Calculated properties

LuCo [R-3m]
functional: SCAN
remark: doubtful: it includes the strain energy of another functional's geometry
ΔEf: 0.22 eV per atom

TiSn2S4Se2 [Cm]
functional: MGGAC
harmonic mean of the directional hole effective masses: 0.474 m0

Hg4Se3S [Cc]
functional: PET-MAD-S 1.6+D3(BJ) (machine-learned potential)
volume per atom: 26.7 Å3/atom

ordered In0.5Ga0.5Al2Bi2P [Cm]
functional: PBEsol
ΔEf: -0.01 eV per atom

SrCuO2 [Cmmm]
functional: HSE06
remark: doubtful
theoretical direct band gap: 0.922 eV
expt.: SrCuO2 (Cmcm): band gap = 1.42 eV (single crystal, 300 K, polarized absorption)

ErSeBr [Pmmn]
functional: HSE06+D3(BJ)
remark: not the ground state
theoretical VBM–CBM gap: 3.05 eV

NbWTe4, free-standing 2D crystal
functional: PBEsol
electron work function: 5.01 eV

ZrSn4S4Se6 [P3m1]
functional: HSE06+D3(BJ)
absorption edge at α = 10 μm⁻¹: 2.342 eV
reflectance (589 nm): 30.90 %
n at 589 nm: 3.487
extinction coefficient at 589 nm: 0.225
n at 193 nm: 2.571
extinction coefficient at 193 nm: 2.372

NbWS3Se [P3m1]
functional: r2SCAN+D3(BJ)
electronic DOS in a window of about ±0.4 eV centered on the Fermi energy: 0.369 states/eV per atom
Hill shear modulus: 32.92 GPa
polycrystalline Young's modulus (Hill): 82.87 GPa
c11: 206.1 GPa
c12: 61.84 GPa
c13: 8.79 GPa

Rb2TaSBr5 [I4mm]
functional: PET-OMAD-S (machine-learned potential)
c44: 7.62 GPa
Poisson's ratio νH in the Hill approximation: 0.286
polycrystalline longitudinal sound velocity: 2.192 km/s
transverse sound velocity vt of the polycrystalline aggregate: 1.200 km/s
elastic Debye temperature θD: 126.4 K

PbGe3Te4 [Pm]
functional: r2SCAN
remark: doubtful: the cells may differ in a second way, such as a distortion that only some of them made, so their differences needn't come from the stated change
theoretical direct band gap: 0.910 eV

SrPbCo4C4 [I422]
functional: r2SCAN
electronic DOS in a window of about ±0.2 eV centered on the Fermi energy: 0.474 states/eV per atom

Xe [Im-3m]
functional: LDA
volume per atom: 50.4 Å3/atom

ordered GeS0.5Se0.5 [Pmn21], +1.6% biaxial strain in the (010) plane
functional: r2SCAN+rVV10
harmonic mean of the directional hole effective masses: 2.420 m0

NbV5 [P-3m1]
functional: PBEsol
electronic DOS in a window of about ±0.2 eV centered on the Fermi energy: 1.628 states/eV per atom

VNi2 [I4/mmm]
functional: PBEsol
volume per atom: 11.2 Å3/atom
expt.: VNi2 (Immm): volume = 11.57 Å³/atom (diffraction)

C3H8ClNO4 [P21/c], at 2 GPa
functional: rVV10
volume per atom: 8.3 Å3/atom
expt.: C3H8ClNO4 (P21/c) at ambient pressure: volume = 9.71 Å³/atom (293 K, diffraction)

C6H5BrN2 [P-1]
functional: DSH
theoretical VBM–CBM gap: 4.61 eV

HfTiNbGa [P4mm]
functional: PET-MAD-S 1.6 (machine-learned potential)
c11: 117.6 GPa
c12: 123.0 GPa
c13: 96.92 GPa
c33: 155.9 GPa
c44: 56.34 GPa

Na2PdBr6 [R-3]
functional: HSE06+D3(BJ)
volume per atom: 26.0 Å3/atom

YZrNO2 [I212121], at 4 GPa
functional: HSE06
electron effective mass m*: 0.55 m0

CdZrN2 [P3m1]
functional: r2SCAN
theoretical VBM–CBM gap: 1.66 eV

GeSe [Pm-3m]
functional: HSE06
theoretical VBM–CBM gap: 0.00 eV
expt.: GeSe (Pnma): band gap = 1.2 eV (optical)

cubic double perovskite Sr2CrNbO6, spins ferromagnetic
functional: r2SCAN
theoretical VBM–CBM gap: 1.58 eV
expt.: Sr2CrNbO6 (Fm-3m): band gap = 2.36 eV (diffuse reflectance)

ordered Nb0.5Ta0.5S1.25Se0.75 [P3m1], at 3 GPa
functional: rev-vdW-DF2
volume per atom: 18.9 Å3/atom

MgAg2SnSe4 [I-42m]
functional: HSE06
ΔEf: -0.61 eV per atom

Au7Ge [Fm-3m]
functional: OFR2
remark: doubtful
electronic DOS in a window of about ±0.2 eV centered on the Fermi energy: 0.310 states/eV per atom

RuCu3Ti5 [I-4m2]
functional: PBEsol
ΔEf: 0.37 eV per atom

NpAsTe [P4/nmm], +1% uniaxial strain along [001]
functional: PBEsol
volume per atom: 23.9 Å3/atom

In3B2NAs4 [Imm2]
functional: PBEsol
electronic DOS in a window of about ±0.2 eV centered on the Fermi energy: 0.185 states/eV per atom

Ir3CuZn4 [Cmmm]
functional: r2SCAN
theoretical VBM–CBM gap: 0.00 eV

LaNi2S4 [I41/a], spins alternating (001) planes
functional: optB88-vdW
remark: doubtful: it includes the strain energy of another functional's geometry
total energy relative to the FM-initialised calculation: 8.37 meV per Ni atom